As measured, unstrained Te (trigonal, P3121) has a band gap of 0.32 eV (quoted from earlier literature). With HSE06, we obtain for trigonal tellurium (Te) (space group P3₁21) (+1.5% shear, axes [0001] and [11̄00]) a theoretical band gap of 0.96 eV.